Simulation summary

v2-sregTM gives the (100) surface of CeIrGe3 (space group I4mm) (4.4 Å film) a net magnetization of 0.17 μB per atom. rMGGAC gives a Fe_Co center (site 1 of 4) in tetragonal V2MnCo9 (space group P4/mmm, No. 123) (Fe doping level: 11.1%) (remark: doubtful) a density of states N(E) averaged over approximately E_F ± 0.4 eV of 0.806 states/eV per atom, a spin polarization near the Fermi level of -63.74 %, a total magnetic moment per cell of 14.04 μB and a maximum atom-resolved spin moment of 3.501 μB. r2SCAN meta-GGA predicts that a neutral H_i center in orthorhombic Ta2NbMoB4 (space group Amm2, No. 38) (cell size N_atoms = 24) has a density of states N(E) averaged over approximately E_F ± 0.4 eV of 0.306 states/eV per atom. MS-PBEl gives the (0001) surface of rhombohedral Rh2Cu2Zn3 (space group R-3m, No. 166) (18.1 Å thick) a work function of 4.48 eV. GGA-PBEsol predicts that monoclinic NaLiPb2S3 (space group Cm, No. 8) has an arithmetic mean of the Voigt and Reuss shear moduli of 15.05 GPa, a Young's modulus (Voigt–Reuss–Hill average) of 36.98 GPa, a frequency of the highest optical mode at Γ in the computed cell of 363.1 cm-1, a Hill-averaged Poisson ratio of 0.229, a polycrystalline P-wave velocity of 2.919 km s⁻¹ and an aggregate shear-wave velocity V_S of 1.731 km s⁻¹. HSE06 hybrid DFT predicts that the (010) surface of orthorhombic K2AuCoO4 (space group Amm2, No. 38) (8.8 Å thick) has an EA of 1.59 eV. HSE06 hybrid DFT gives the (010) surface of orthorhombic TaNbNi (space group Fddd, No. 70) (4.2 Å thick) (remark: doubtful: it includes the strain energy of another functional's geometry) a specific surface energy of 2.64 J/m^2. rMS-RPBEl predicts that a (110)-oriented film of IrIn2 (~9 Å thick, outermost In replaced by Sn) (remark: doubtful) has a density of states N(E) averaged over approximately E_F ± 0.2 eV of 0.542 states/eV per atom. HSE06 hybrid DFT predicts that the (100) surface of tetragonal CdZn2O3 (space group I-4m2, No. 119) (6.6 Å thick) has a specific surface energy of 0.89 J/m^2. HSE06 hybrid DFT gives a neutral V_S center in tetragonal gadolinium fluorosulfide (GdSF) (space group P4/nmm, No. 129) (cell size N_atoms = 24) a calculated maximum bandgap in the neighbourhood of the Fermi energy of 1.998 eV and a calculated ε(lowest unoccupied) − ε(highest occupied) of 0.000 eV. As measured, undoped GdSF (P4/nmm) has a band gap of 2.53 eV (optical absorption edge). optPBE-vdW gives a neutral Ir vacancy (next to 8 Ir and 4 Ni) in RuIr6Ni (space group P4/mmm) (32-atom cell) a density of states N(E) averaged over approximately E_F ± 0.4 eV of 1.150 states/eV per atom. r2SCAN meta-GGA gives the (100) surface of orthorhombic sodium aurate (NaAuO2) (space group Cmcm, No. 63) (3.6 Å thick) a calculated minimum vertical band gap of 2.474 eV. SG4 predicts that a neutral Cu_i center in orthorhombic CdZn7Se2Te6 (space group Pmm2, No. 25) (cell size N_atoms = 32) has a calculated maximum bandgap in the neighbourhood of the Fermi energy of 0.747 eV and a calculated ε(lowest unoccupied) − ε(highest occupied) of 0.000 eV. HSE06 hybrid DFT predicts that a Si_In center in cubic CaYAgIn (space group F-43m, No. 216) (on 1 of 8 sublattice sites) (remark: doubtful: it includes the strain energy of another functional's geometry) has a substitutional energy of -0.21 eV. r2SCAN+rVV10 predicts that the (110) surface of tetragonal RbAgC2 (space group P4/mmm, No. 123) (9.5 Å thick) has an ionization potential of 5.05 eV. GGA-PBEsol gives orthorhombic Zr6MoW3 (space group Amm2, No. 38) (remark: doubtful: it relaxed to a cell whose proportions differ from the given one's by over 8%) a density of states N(E) averaged over approximately E_F ± 0.4 eV of 1.411 states/eV per atom and an enthalpy of mixing ΔH_mix from the I4/mmm end members Zr3W2 and Zr3Mo2 of 0.710 meV atom⁻¹. HISS gives A15 Mo3Ge (space group Pm-3n, No. 223) a density of states N(E) averaged over approximately E_F ± 0.4 eV of 0.374 states/eV per atom. r2SCAN+D3(BJ)-ATM predicts that a S_F center (site 1 of 2) in tetragonal Fr2KCdF6 (space group I4/m, No. 87) (on 1 of 18 sublattice sites) (remark: doubtful: it includes the strain energy of another functional's geometry) has a substitutional energy of 4.12 eV. HSE06+D3(BJ) predicts that Nb2PdS6 (space group C2/m) has a V/N of 18.0 A^3/atom. r2SCAN+rVV10 gives hexagonal ZrCoC (space group P-62m, No. 189) a density of states N(E) averaged over approximately E_F ± 0.4 eV of 0.344 states/eV per atom, a spin polarization near the Fermi level of -32.37 % and a maximum atom-resolved spin moment of 1.229 μB. r2SCAN meta-GGA predicts that a Ba_K center in cubic FrK2As (space group Fm-3m, No. 225) (on 1 of 16 sublattice sites) (remark: doubtful: the k-mesh, or the interpolation on it, may be too coarse) has a unit-cell edge length a of 8.408 angstrom, an average bond length at the dopant site (8 nearest neighbors) of 3.618 angstrom and a volume change per atom of 1.171 %. r2SCAN+D3(BJ) gives a sheet of PtTeSe4 (space group P-1) (1 layer) a heat of formation of -0.07 eV/atom. TASK gives Pb substituting for Ga in YGaAl2N4 (space group Pm) (1 in 4) a total magnetic moment per cell of 0.997 μB and a maximum atom-resolved spin moment of 0.202 μB. AM05 predicts that a neutral V_Sn center in tetragonal Ag6SnSb (space group P4/mmm, No. 123) (supercell size: 32 atoms, reference: pure elements) (remark: doubtful: it includes the strain energy of another functional's geometry) has an E_form of 1.47 eV.